## PdF2-type NiF$_2$ in Pa-3, noncollinear tetrahedral spin configuration
WC results
largest spin moment on one atom: 1.618 μB
energy relative to the parallel start: -38.29 meV per Ni atom
experiment: NiF2 (rutile, P42/mnm): ordered moment = 1.99 μB (powder, for Ni, neutron diffraction)

## UAu$_2$ in Cmmm, (001)-plane biaxial strain: +1%
HSE06 hybrid DFT results
remark: doubtful: the result may have an error that comes from the set-up or the analysis
largest spin moment on one atom: 2.524 μB
experiment: unstrained UAu2 (P6/mmm): ordered moment = 1 μB (for U, 2 K, magnetometry and neutron diffraction)

## MgV$_5$O$_{12}$ in C2, uniaxial [100] strain of +2%, laterally clamped
HSE06 hybrid DFT results
largest spin moment on one atom: 2.207 μB
energy relative to the unstrained cell: 1.798 meV/atom
uniaxial stress, positive in tension: 2.082 GPa

## CrFBr$_2$ in Immm
TM results
largest spin moment on one atom: 2.873 μB

## HfZrVTe6 in Cm, spins alternating (010) planes
HSE06+D3(BJ) results
largest spin moment on one atom: 2.043 μB

## Mg7MnO8 in P4/mmm, -1% uniaxial strain along [110]
HSE06 hybrid DFT results
largest spin moment on one atom: 4.545 μB
median energy of the optical transitions: 14.57 eV

## Cu$_2$MnSiSSe$_3$ in Cm
DFT-LDA results
largest spin moment on one atom: 4.154 μB

## Ca$_2$MnO$_3$ in Immm, uniaxial [010] strain of +3.6%, laterally clamped
DFT-LDA results
largest spin moment on one atom: 4.296 μB